Computed values

w-aluminum nitride, point defect Pt(Al), substituted fraction x = 1/36 by evGW0@r2SCAN (remark: doubtful) -> calculated maximum bandgap in the neighbourhood of the Fermi energy 2.360 eV [observed: undoped AlN (hexagonal, P63mc): band gap 6.0 eV]
double perovskite NaLa2RuO6 by HISS (remark: not the ground state) -> calculated maximum bandgap in the neighbourhood of the Fermi energy 3.412 eV, calculated energy gap between occupied and unoccupied states 3.412 eV, maximum spin magnetic moment on a single atom 1.972 μB [observed: ordered moment 1.87 μB (for Ru, at 4 K, by neutron diffraction, on a powder)]
CsMnBiCl6 (P312) by DSH -> calculated maximum bandgap in the neighbourhood of the Fermi energy 6.446 eV, calculated energy gap between occupied and unoccupied states 6.446 eV, maximum spin magnetic moment on a single atom 4.671 μB
Zn6S4SeTe (Cm), neutral Se interstitial, 36-atom cell by DD-RSH-CAM -> calculated maximum bandgap in the neighbourhood of the Fermi energy 2.581 eV, calculated energy gap between occupied and unoccupied states 2.581 eV
monoclinic ZrO2 (P21/c), Ge substituting for O (3-fold site), 1 in 16 by HISS -> calculated maximum bandgap in the neighbourhood of the Fermi energy 2.728 eV, calculated energy gap between occupied and unoccupied states 2.047 eV [observed: undoped ZrO2 (P21/c): band gap 5.5 eV]
CrGaB2O6 (R-3), Zn substituting for B, 1 in 8 by DD-r2SCANH -> calculated maximum bandgap in the neighbourhood of the Fermi energy 4.145 eV, calculated energy gap between occupied and unoccupied states 0.000 eV, net μ_spin per cell 11 μB, maximum spin magnetic moment on a single atom 2.902 μB
zinc gallate spinel, point defect P(O), substituted fraction x = 1/16 by vdW-DF3-opt2 -> calculated maximum bandgap in the neighbourhood of the Fermi energy 0.637 eV, calculated energy gap between occupied and unoccupied states 0.000 eV
orthorhombic Ga3AlSb4 (C2221) by r2SCAN+D3(BJ)-ATM -> calculated maximum bandgap in the neighbourhood of the Fermi energy 0.725 eV, calculated energy gap between occupied and unoccupied states 0.725 eV